With r²SCAN, we obtain for Li12K2S7 (space group P-6, no. 174) an atomic volume of 16.2 Å³ per atom. With r²SCAN+U+rVV10, we obtain for NaMnCrBr6 (space group P312) an atomic volume of 25.7 Å³ per atom. With r²SCAN, we obtain for PbOHBr (space group R3m, no. 160) an atomic volume of 20.3 Å³ per atom. With r²SCAN+rVV10, we obtain for Sn4BaTe5 (space group R-3m, no. 166) an atomic volume of 34.0 Å³ per atom. With r²SCAN+rVV10, we obtain for Ca3SnGe2Te6 (space group Pm) an atomic volume of 31.0 Å³ per atom. Calculations on KNO2 (space group Imm2, no. 44) with r²SCAN yield an atomic volume of 19.0 Å³ per atom. In the lab, KNO2 (Cm) shows a volume of 18.41 Å³/atom (diffraction). Calculations on FeTc2Ge (space group Fm-3m, no. 225) with GGA-PBE yield an atomic volume of 13.6 Å³ per atom. Calculations on ferroelectric RDP (RbH2PO4) with r²SCAN+rVV10 yield an atomic volume of 12.9 Å³ per atom. Experiment gives it a volume of 13.04 Å³/atom (diffraction). Calculations on defect chalcopyrite Al2CdS4 with r²SCAN+rVV10 yield an atomic volume of 22.3 Å³ per atom. In the lab, Al2CdS4 (I-4) shows a volume of 22.82 Å³/atom (diffraction). Calculations on GeWO4 (space group C2/c, no. 15) with r²SCAN+D4 yield an atomic volume of 13.7 Å³ per atom. Calculations on Rb6OTe2 (space group P-3m1, no. 164) with r²SCAN+rVV10 yield an atomic volume of 36.1 Å³ per atom. With r²SCAN, we obtain for Sm2OSF2 (space group P63/m, no. 176) an atomic volume of 16.4 Å³ per atom. With r²SCAN, we obtain for CdZr (space group Pmma, no. 51) an atomic volume of 21.5 Å³ per atom. With r²SCAN+rVV10, we obtain for Zn3F7 (space group Cmmm) an atomic volume of 12.6 Å³ per atom. With r²SCAN+rVV10, we obtain for Lu3As2Te (space group P-3m1, no. 164) an atomic volume of 24.0 Å³ per atom. With r²SCAN+D4, we obtain for Te2SeO7 (space group P-1, no. 2) an atomic volume of 15.9 Å³ per atom. Calculations on La2RuAlSi (space group Imm2) with r²SCAN yield an atomic volume of 22.4 Å³ per atom. With r²SCAN, we obtain for ZrNb3C4 (space group P-3m1) an atomic volume of 11.6 Å³ per atom. With r²SCAN+D4, we obtain for WSI4 (space group I4, no. 79) an atomic volume of 37.8 Å³ per atom. With r²SCAN+rVV10, we obtain for HgRb6S4 (space group P63mc, no. 186) an atomic volume of 33.2 Å³ per atom. Calculations on IrLuSi (space group Pnma, no. 62) with GGA-PBE yield an atomic volume of 17.3 Å³ per atom. In experiments on it, the volume is 16.97 Å³/atom (diffraction). With r²SCAN, we obtain for B19 IrW an atomic volume of 14.9 Å³ per atom. Experiment gives it a volume of 14.78 Å³/atom (diffraction). Calculations on CuMg2 (space group Pnma, no. 62) with DFT-LDA yield an atomic volume of 16.6 Å³ per atom. In experiments on CuMg2 (Fddd), the volume is 18.22 Å³/atom (diffraction). With r²SCAN+rVV10, we obtain for LuLiTe2 (space group P-3m1, no. 164) an atomic volume of 27.2 Å³ per atom. Calculations on SiO2 (space group I-42d, no. 122) with r²SCAN+D4 yield an atomic volume of 14.5 Å³ per atom. Experimentally, SiO2 (P3121) has a volume of 12.58 Å³/atom (diffraction). With r²SCAN, we obtain for TiOsS (space group F-43m) an atomic volume of 16.0 Å³ per atom. Calculations on RaPt2O4 (space group P-1) with r²SCAN yield an atomic volume of 15.1 Å³ per atom. With r²SCAN, we obtain for Be4Li3Si4 (space group I4/mmm, no. 139) an atomic volume of 13.5 Å³ per atom. Calculations on monoclinic KClO3 (space group P21/m) with r²SCAN+rVV10 yield an atomic volume of 16.3 Å³ per atom. When it is measured, the volume is 17.05 Å³/atom (diffraction). Calculations on RbY2F7 (space group Cmmm) with r²SCAN yield an atomic volume of 17.2 Å³ per atom. Calculations on Tl4CuI5 (space group I4/m) with GGA-PBEsol yield an atomic volume of 35.8 Å³ per atom. With r²SCAN, we obtain for Rh5Ni15Sc3P6 (space group R3m, no. 160) an atomic volume of 12.3 Å³ per atom.